[r2SCAN] hexagonal Sc3Hf2Sn3 in P6_3/mcm, hexagonal: formation energy = -0.61 eV/atom
[r2SCAN] YAG (yttrium aluminium garnet) in Ia-3d, cubic: formation energy = -3.58 eV/atom [experimental value: formation enthalpy -7177 kJ/mol, or -3.719 eV/atom (298 K, calorimetry)]
[r2SCAN] triclinic CuZn3InS5 in P1, triclinic: formation energy = -0.84 eV/atom
[r²SCAN+rVV10] tetragonal Bi2OS2 in P4/nmm, tetragonal: formation energy = -0.79 eV/atom
[r2SCAN] MgNi2Ge in Fm-3m: formation energy = -0.25 eV/atom
[r²SCAN+U] monoclinic Zn15Ni13Co2O30(OH)2 in Cm, monoclinic: formation energy = -1.37 eV/atom
[r2SCAN] orthorhombic AgPd3S4 in Cmmm, orthorhombic: formation energy = -0.35 eV/atom
[r2SCAN] hexagonal Na3TmSi2O7 in P6_3, hexagonal: formation energy = -2.93 eV/atom